Computed values

Compound, Space group, Method, Formation energy [eV per atom], experimental value
Sn₅Sb₅O₁₇F₃, P1, HSE06+D3, -1.65, -
Fe₅As₄, I4/m, DFT (r2SCAN), -0.09, -
ordered Hf₁.₅Ti₀.₅ON₂, Ibca, DFT (r2SCAN), -2.37, -
rock-salt gallium mononitride, -, DFT (r2SCAN), -0.18, GaN (P63mc): formation enthalpy = -100 kJ/mol
KBaPt₄, F4̄3m, DFT (r2SCAN), -0.64, -
AgRe₈Te₈Se₈Cl₃₁, P1, HSE06+D3, -0.65, -
Co₄AlB₄, Immm, DFT (r2SCAN), -0.25, -
Li₅MgSbSe₂, Imm2, r2SCAN+rVV10, -1.13, -
TaNb₂N₃, P6̄2m, DFT (r2SCAN), -1.34, -
Ca₂AlZr₃N₄, P6₃/mmc, DFT (r2SCAN), -1.46, -
ordered Rb₀.₅K₀.₅NbTe₂, P3̄m1, r2SCAN+rVV10, -0.79, -
Sr(NO₃)₂ (strontium dinitrate), Pa3̄, r2SCAN+rVV10, -1.23, "formation enthalpy = -982.36 kJ/mol (single crystal, 298.15 K)"
CdIn3GeN5, P21, DFT (r2SCAN), -0.08, -
BaAg₂GeS₄, I222, DFT (r2SCAN), -0.94, -
LiLa₃CdO₆, R3̄c, r2SCAN0, -3.04, -
Cs₃CoFeWN₄, P1, DFT (r2SCAN), -0.32, -
Ti₄C₃Bi₂, P3̄m1, DFT (r2SCAN), -0.74, -
MgAu₂SnO₄, P2/m, hybrid DFT (HSE06), -1.31, -
Ta₁₀NbPd, P4/mmm, DFT (r2SCAN), -0.07, -
YZr₂N₃, P3̄m1, DFT (r2SCAN), -1.96, -
Tl₂MgSiO₄, Pc, DFT (r2SCAN), -2.19, -
Ta₃In₂C₂, P6₃/mmc, DFT (r2SCAN), -0.48, -
Cs₄PdTe₂Br₂, Cmmm, r2SCAN+rVV10, -1.43, -
Ba₁₂Sr₄Ca₇BeMo₈O₄₈, Cm, hybrid DFT (HSE06), -2.69, -
Si₂P₃H, Cmc2₁, DFT (r2SCAN), -0.10, -
Cd27Te19Se8, F-43m, r2SCAN+rVV10, -0.52, -
delafossite LaCuO₂, -, r2SCANh, -2.54, -
Rb4(O2)3, P1, r2SCAN+rVV10, -1.08, "Rb2O3 (I-43d): formation enthalpy = -527.5 kJ/mol, or -1.093 eV/atom (298 K)"
ZrTaC2, P63/mmc, DFT (r2SCAN), -0.81, -
HfTi₃N, Pmn2₁, DFT (r2SCAN), -0.84, -
LiOCN (lithium cyanate), R3m, DFT (r2SCAN), -1.07, -
Ti₂InN, P3̄m1, DFT (r2SCAN), -1.05, -